Computed values

r²SCAN+rVV10 gives Ta2MnF12 (P-1) (remark: doubtful) a mean electron mass of 3.75 m_e.
r2SCAN gives Al8N4AsP3 (Cm) a mean distance from P to its 4 nearest neighbours of 2.308 Å and a mean distance from As to its 4 nearest neighbours of 2.358 Å.
SOGGA gives a (100) film of CoCeGe3 (about 11 Å thick) a calculated band gap of 0.00 eV.
PBEsol gives PbLi2Rb2O4 (C2/m) a hole mass (harmonic mean over directions) of 2.077 m_e, a shear modulus (Hill average) of 32.30 GPa, a Young's modulus (Hill average) of 82.53 GPa, a Poisson's ratio (Hill average) of 0.277 and a longitudinal speed of sound in a polycrystal of 4.222 km/s.
r2SCAN gives a (10-10)-oriented surface of Co4WTa (P-3m1) (4.0 Å film) (remark: doubtful) a work function of 4.19 eV.
rVV10 predicts that MnS5F (P1) has a calculated band gap of 0.00 eV.
EAM (force field) gives Cu3Au (Pmmm) a volume of 12.8 Å³/atom. When Cu3Au (Pm-3m) is measured, the volume is 13.08 Å³/atom (diffraction).
HSE06 predicts that the (110) surface of ZrRh5Al4 (P4/mmm) (8.4 Å film) has a work function of 4.44 eV.
r2SCAN predicts that a neutral Rh-on-Mo antisite (site 2 of 3) in Nb6Mo5Rh (C2/m) (24-atom cell) (remark: doubtful: the average over energy may be far from the value at the Fermi level itself, and can even change the other way) has a density of states within about 0.4 eV of the Fermi level of 0.556 states/eV per atom.
PBEsol gives Mo replacing In (Mo_{In}) in hexagonal indium nitride (1 in 18) (remark: doubtful: the moment doesn't fit the electron count, so bands are partly filled on this k-mesh) a net spin moment of the cell of 1.445 μB and a largest spin moment on one atom of 0.899 μB.
PBEsol gives Ge replacing Si (Ge_{Si}) (9-fold site) in Rh6BaSi4 (P-6m2) (1 in 12) a density of states within about 0.4 eV of the Fermi level of 0.371 states/eV per atom.
r2SCAN gives La6Pd3PtGe4 (C2) a volume of 25.5 Å³/atom.
r2SCAN gives AuPdSrAs2 (P4/nmm) a calculated band gap of 0.00 eV.
PBEsol predicts that Al3Cu2Ni (P4/mmm) has a bulk modulus of 145 GPa.
r2SCAN gives Sn replacing Sb (Sn_{Sb}) (site 3 of 4) in GaIn5Sb6 (Pmm2) (1 in 12) a lattice constant a of 4.580 Å, a lattice constant b of 13.67 Å, a lattice constant c of 6.526 Å, a mean distance from the doped site to its 4 nearest neighbours of 2.782 Å and a change in volume per atom of -0.128 %.
HSE06 predicts that a (010)-oriented surface of In4AuIrSr2 (Amm2) (4.5 Å film) has a work function of 3.16 eV.